DFT results

compound  space group  system  functional  remark  highest phonon wavenumber at q = 0 (without LO–TO splitting) [cm-1]  experiment
BiTaTe4  P-6m2, hexagonal  -  rev-vdW-DF2  without LO-TO splitting  187  -
MgCd2Se3  I-4m2, tetragonal  -  PBE  without LO-TO splitting  280  -
hexagonal Na3Sb  -  -  PET-OMat-S (machine-learned potential)  without LO-TO splitting  190  -
zinc-blende InAs  F-43m, cubic  (001) biaxial strain, ε∥ = -4.5%, ε⊥ = 0  PBEsol+D3  without LO-TO splitting  252  unstrained InAs (F-43m): highest zone-centre phonon = 217 cm⁻¹ (at room temperature, by Raman scattering)
B2 RbCl  -  under uniaxial strain of +3.6% in the [110] direction, other dimensions fixed  SevenNet-l3i5 (machine-learned potential)  without LO-TO splitting  86  RbCl (Fm-3m): highest zone-centre phonon = 118 cm⁻¹ (film, far-infrared transmission)
wurtzite LiBr  -  -  PET-OMat-S (machine-learned potential)  without LO-TO splitting  327  LiBr (Fm-3m): highest zone-centre phonon = 170 cm⁻¹ (film, far-infrared transmission)
perovskite BaZrS3  -  +3% (100) biaxial strain  r²SCAN  without LO-TO splitting  362  -
Cu3Zn5O8  Amm2  -  MACE-MPA-0 (machine-learned potential)  without LO-TO splitting  496  -
Al3PAsSb  Imm2  -  PBEsol  without LO-TO splitting  400  -
cubic WO3  -  (001) biaxial strain, ε∥ = +1%, ε⊥ = 0  PET-OMat-S (machine-learned potential)  without LO-TO splitting  610  -
LiCaMg2  P4/mmm  -  PBE  without LO-TO splitting  295  -
SrInVO4  I4mm, tetragonal  -  CHGNet 0.3.0 (machine-learned potential)  without LO-TO splitting  463  -
LiNbO3-type MgSiO3  -  -  r²SCAN  without LO-TO splitting  859  MgSiO3 (R-3): highest zone-centre phonon = 802 cm⁻¹ (powder, 293 K, Raman spectroscopy)
Li2Ba2Mg2O5  P-3m1, trigonal  -  rigid-ion Morse (force field)  without LO-TO splitting  720  -
Ca3LaPb8  P-4m2, tetragonal  -  PET-OMat-S (machine-learned potential)  without LO-TO splitting  125  -
rock-salt NbC  Fm-3m, cubic  -  PET-MAD-S 1.6 (machine-learned potential)  without LO-TO splitting  412  zone-centre TO phonon = 17 THz (zone-centre optical mode, TO and LO not distinguished)